First-principles data

monoclinic Ba2Al6SnTe12 (C2) by DFT-r2SCAN => net moment 0.00 μB per atom
monoclinic Mg4Zr7N11 (C2/m) by r²SCAN+rVV10 => net moment 0.00 μB per atom
(01-12)-oriented trigonal ordered Ba0.5Ca0.5Mg2Bi2 surface (P-3m1) by DFT-r2SCAN => surface energy 0.38 J/m²
trigonal TiSiTe (P-3m1) by optB86b-vdW => volume 20.8 Å³ per atom
orthorhombic Li5Sc2TaSb16O32 (C222) by DFT-HSE06 => calculated band gap 2.89 eV
cubic cesium aluminate (Fd-3m) by DFT-r2SCAN => density 4.75 g/cm³, energy above competing phases -162 meV/atom, cohesive energy 5.26 eV/atom
alpha-PbO2-type stannic oxide (Pbcn) by DFT-HSE06 => calculated band gap 3.13 eV [expt.: SnO2 (Pbcn): band gap 3.74 eV (film, optical transmission)]
Au2SnSb (Pmn21) by DFT-r2SCAN => energy of formation -0.08 eV per atom